Simulation summary

## hexagonal Ba₂Mn₂Sb₂O in P6₃/mmc, no. 194
r²SCAN+rVV10 results
net magnetization: 0.0 μ_B/atom

## monoclinic KV₂O₃ in Cm, no. 8
r²SCAN+U results
net magnetization: 0.0 μ_B/atom

## trigonal K₂Pb₂Ge₂O₇ in P3̄, no. 147
DFT (r2SCAN) results
net magnetization: 0.0 μ_B/atom

## SrRh2Pt3Si3 in Cmcm
DFT (r2SCAN) results
net magnetization: 0.0 μ_B/atom

## PCl5 in Cmm2
r²SCAN+D4 results
net magnetization: 0.0 μ_B/atom

## tetragonal Rb₃Mn₂P₂F in I4/mmm, no. 139
DFT (r2SCAN) results
net magnetization: 0.0 μ_B/atom

## orthorhombic Hf₂Ti₃SiAs₂ in Cmcm, no. 63
DFT (r2SCAN) results
remark: the magnetic order is undecided
net magnetization: 0.0 μ_B/atom

## Ba3CoTa2O9 in P-3m1
r²SCAN+U results
remark: the magnetic order is undecided
net magnetization: 0.0 μ_B/atom
experimental value: saturation moment per atom = 0.1033 μB (hexagonal (trigonal) triple perovskite, powder, 2.1 K, magnetisation isotherm)